## SrMn₂P₂O₈ (P-3, No. 147)
PBE+U results
net magnetic moment μ: 0.00 μB per atom

## CoAg (P-6m2, No. 187), uniaxial strain ε = -2.4% along [1-100]
PBE results
net magnetic moment μ: 0.86 μB per atom

## Co₂AgCu₃ (Pm, No. 6), constrained to the Pt₂AgCu₃ lattice
r2SCAN results
net magnetic moment μ: 0.64 μB per atom

## Co2PCl (P-4m2)
PBE results
remark: doubtful
net magnetic moment μ: 0.44 μB per atom

## CsCl-type cobalt monosilicide
rSCAN results
net magnetic moment μ: 0.45 μB per atom

## PbMnI₄ (R-3m, No. 166), biaxially strained by +1% in the (0001) plane
LDA results
net magnetic moment μ: 0.83 μB per atom

## Hf₂TiVO₈ (P2, No. 3)
PBEsol results
net magnetic moment μ: 0.08 μB per atom

## PdMn (Pm-3m, No. 221), pressure: 10 GPa
MS2 results
net magnetic moment μ: 2.25 μB per atom

## Ti₃Ru₂Al₃ (Pmm2, No. 25)
PBEsol results
net magnetic moment μ: 0.00 μB per atom

## Re₃Co₃Pt₂ (Amm2, No. 38)
PBEsol results
net magnetic moment μ: 0.55 μB per atom

## LiCoPO₄ (lithium cobalt phosphate) (I-4, No. 82)
rev-vdW-DF2 results
net magnetic moment μ: 0.43 μB per atom
lab value: LiCoPO4 (olivine, orthorhombic, Pnma): saturation moment per atom = 0.5143 μB (along b, pulsed-field magnetization)

## CrPS4, sheet, -0.5% biaxial strain in its plane
PBEsol results
net magnetic moment μ: 0.50 μB per atom